Benchmark for tremolite (Ca2Mg5Si8O22(OH)2)

### Formation energy
| source | value | notes |
|---|---|---|
| lab | -12314 kJ/mol, or -3.1127 eV/atom | formation enthalpy, tremolite, 298 K, assessed database value |
| lab | -12355 kJ/mol, or -3.1232 eV/atom | formation enthalpy, tremolite, 298.15 K |
| lab | -12320 kJ/mol, or -3.1143 eV/atom | formation enthalpy, tremolite, 298.15 K |
| LDA | -3.096 eV/atom | calculated |
| RPBE | -2.58 eV/atom | calculated |
| r2SCAN | -2.995 eV/atom | calculated |
| PBE0 | -2.876 eV/atom | calculated |
| B3LYP | -2.997 eV/atom | calculated |
| r2SCAN+D4 | -3.033 eV/atom | calculated |
| HSE06 | -2.867 eV/atom | calculated |
| r2SCAN0 | -3.055 eV/atom | calculated |
| PBE | -2.738 eV/atom | calculated |
| r2SCANh | -3.02 eV/atom | calculated |
| BLYP | -2.846 eV/atom | calculated |
| PBE+D3 | -2.81 eV/atom | calculated |
| r2SCAN+rVV10 | -3.039 eV/atom | calculated |
| PBEsol | -2.823 eV/atom | calculated |

### Density
| source | value | notes |
|---|---|---|
| lab | 2.98 g/cm³ | tremolite |
| lab | 3 g/cm³ | tremolite, specific gravity of mineral |
| lab | 3.008 g/cm³ | tremolite, 298 K, natural |
| r2SCAN | 2.97 g/cm³ | calculated |

### Volume
| source | value | notes |
|---|---|---|
| lab | 11.04 Å³/atom | diffraction |
| lab | 11.03 Å³/atom | diffraction |
| HSEsol | 10.89 Å³/atom | calculated |
| r2SCAN0 | 10.9 Å³/atom | calculated |
| revPBE | 11.89 Å³/atom | calculated |
| r2SCAN+D4 | 10.94 Å³/atom | calculated |
| r2SCANh | 10.99 Å³/atom | calculated |
| HSE06 | 11.18 Å³/atom | calculated |
| PBE0 | 11.17 Å³/atom | calculated |
| PBEsol | 11.12 Å³/atom | calculated |
| r2SCAN+D3 | 10.89 Å³/atom | calculated |
| RPBE | 11.99 Å³/atom | calculated |
| r2SCAN | 11.06 Å³/atom | calculated |
| LDA | 10.67 Å³/atom | calculated |
| PBE | 11.52 Å³/atom | calculated |
| HSE06+D3 | 10.78 Å³/atom | calculated |

### Bulk modulus
| source | value | notes |
|---|---|---|
| lab | 85 GPa | tremolite, single crystal, linear P-V fit, DAC single-crystal XRD |
| r2SCAN | 86 GPa | calculated |

### Static dielectric constant
| source | value | notes |
|---|---|---|
| lab | 7.6 | tremolite |
| lab | 8 | tremolite, 298 K |
| HSE06+D3 | 6.44 | calculated |
| PBE0 | 6.57 | calculated |
| LDA | 6.86 | calculated |
| PBEsol | 7 | calculated |
| B3LYP | 6.67 | calculated |
| r2SCAN | 6.54 | calculated |
| r2SCANh | 6.42 | calculated |
| r2SCAN+rVV10 | 6.5 | calculated |
| r2SCAN0 | 6.27 | calculated |
| revPBE | 7.27 | calculated |
| r2SCAN+D3 | 6.49 | calculated |
| r2SCAN+D4 | 6.5 | calculated |
| PBE | 7.13 | calculated |
| HSE06 | 6.59 | calculated |